Calculated properties

| crystal | space group | system | experimental value | method | remark | result |
|---|---|---|---|---|---|---|
| VNbC2 | Imma, orthorhombic | - | - | PET-OMAD-S (machine-learned potential) | - | energy of formation -0.51 eV/atom |
| SnO2 | P42/nmc | - | SnO2 (tetragonal, P42/mnm): formation enthalpy -581 kJ/mol (293 K) | r2SCAN | - | energy of formation -1.69 eV/atom |
| B2 NiMn | - | [111] axis strained uniaxially by -4.5% | unstrained NiMn (L1_0, P4/mmm): band gap 0 eV (a metal, no gap) | revPBE | - | theoretical band gap 0.00 eV |
| GeSi5C6 | P3m1, trigonal | [11-20] axis strained uniaxially by -3% | - | GLLB-SC | - | hole mass (harmonic mean over directions) 0.549 m_e |
| TlI | Fm-3m, cubic | - | TlI (Pm-3m): volume 36.99 Å³/atom (diffraction) | MACE-MPA-0 (machine-learned potential) | - | volume 45.5 Å³/atom |
| ZrSnSe4 | - | two-dimensional crystal | - | PET-OMat-S+D3(BJ) (machine-learned potential) | without LO-TO splitting | top optical phonon 255 cm-1 |
| In3GaP3Sb | Pm | +0.5% uniaxial strain along [010] | - | PBEsol | - | longest distance from P to its first shell of neighbours 2.646 Å; mean transverse strain -0.130 % |
| KNaCr2Se4 | C2/m, monoclinic | (001)-layered antiferromagnetic order | - | PBEsol | - | largest spin moment on one atom 2.695 μB; energy relative to the ferromagnetic start 49.03 meV per Cr atom |
| AuScCl4 | C2/m, monoclinic | - | - | PBEsol | doubtful: it includes the strain energy of another functional's geometry | energy of formation -1.39 eV/atom |
| ordered CoGe0.25Si0.75 | R3, rhombohedral | biaxial ε∥ = +1%, (10-10) plane | - | PBEsol | - | volume 11.0 Å³/atom |
| Te2MoO9 | Cmmm, orthorhombic | - | - | LDA | doubtful | hole mass (harmonic mean over directions) 1.527 m_e |
| BaMnAu2 | P4/mmm | -0.5% biaxial strain in the (110) plane | - | SevenNet-0 (machine-learned potential) | - | volume 24.5 Å³/atom |
| Ge3Br2I4 | P-3m1 | - | - | HSE06@PBE | - | theoretical smallest direct gap 1.928 eV |
| Ti5C2N3 | C2/m, monoclinic | - | - | PBE | doubtful: it includes the strain energy of another functional's geometry | energy of formation -1.42 eV/atom |
| trigonal Mg3As2 | - | biaxial ε∥ = -2%, (10-10) plane | unstrained Mg3As2 (cubic, Ia-3): band gap 2.6 eV | PBE | - | theoretical smallest direct gap 0.968 eV |
| trigonal Te | - | biaxial ε∥ = -2.25%, (0001) plane | - | rVV10 | - | lowest optical phonon at the zone centre (negative if imaginary) 77.00 cm⁻¹ |
| GeS | R3m | - | - | PBEsol | - | lowest optical phonon at the zone centre (negative if imaginary) 88.79 cm⁻¹ |
| ZnSn3O4 | I4mm, tetragonal | [001] axis strained uniaxially by -2% | - | PBE+D3(BJ) | - | lowest optical phonon at the zone centre (negative if imaginary) 76.93 cm⁻¹; mean electronic relative permittivity 7.712; long-wavelength refractive index (mean over directions) 2.777 |
| Ni2Co3Al5 | P-6m2, hexagonal | - | - | PBE | - | density 5.355 g/cm³; mean distance to the nearest neighbour 2.532 Å; lattice constant a 2.686 Å; lattice constant c 21.29 Å; mean distance from the Ni site to its 12 nearest neighbours 2.580 Å |
| Si2CGe | P-4m2, tetragonal | (001) in-plane biaxial strain of +2%, no out-of-plane cell relaxation | - | LDA | - | density of states within about 0.2 eV of the Fermi level 0.166 states/eV per atom; energy relative to the unstrained cell 9.703 meV/atom; mean in-plane stress, positive in tension 4.967 GPa |
| RuCuAl2 | P4/mmm, tetragonal | - | - | PBEsol | - | bulk modulus 171 GPa |
| Sc3GaN | Pm-3m, cubic | - | - | MACE-MPA-0 (machine-learned potential) | - | lowest optical phonon at the zone centre (negative if imaginary) 167.9 cm⁻¹ |
| alpha-WO3 | P4/nmm, tetragonal | - | - | PET-OMat-S (machine-learned potential) | doubtful | shear modulus (Hill average) 124.4 GPa; Young's modulus (Hill average) 312.8 GPa; elastic constant C11 380.0 GPa; elastic constant C12 243.4 GPa; elastic constant C13 30.52 GPa; elastic constant C33 566.4 GPa |
| HfSnS4 | Cm, monoclinic | - | - | LDA | doubtful: it includes the strain energy of another functional's geometry | energy of formation -0.89 eV/atom |
| MnP-type NiSi | - | [001] axis strained uniaxially by +1.2% | - | r2SCAN | - | density of states within about 0.2 eV of the Fermi level 0.276 states/eV per atom; energy relative to the unstrained cell 0.596 meV/atom; uniaxial stress, positive in tension 1.334 GPa |
| CoIn2F8 | P21/c, monoclinic | - | - | r2SCAN | - | net moment 0.27 μB/atom |
| NiGe2 | Cmce, orthorhombic | biaxial ε∥ = -1%, (001) plane | - | rVV10 | - | density of states within about 0.4 eV of the Fermi level 0.365 states/eV per atom |
| α-Sr2VO4 | - | - | Sr2VO4 (I4/mmm): band gap 0.2 eV (film, optical conductivity) | HSE06 | - | theoretical band gap 0.00 eV |
| TiWO5 | Pmn21, orthorhombic | biaxial ε∥ = +1.2%, (001) plane | - | PBE | - | volume 13.7 Å³/atom |
| ordered MgSe0.8Te0.2 | Imm2, orthorhombic | - | - | PBEsol+D3(BJ) | doubtful: it includes the strain energy of another functional's geometry | energy of formation -1.08 eV/atom |
| Mg2HgIn2Pb | Pm, monoclinic | - | - | LDA | - | density of states within about 0.4 eV of the Fermi level 0.394 states/eV per atom |
| In3AlP2As2 | Pmm2, orthorhombic | atomic ordering with Pm symmetry | - | r2SCAN | - | volume 25.6 Å³/atom |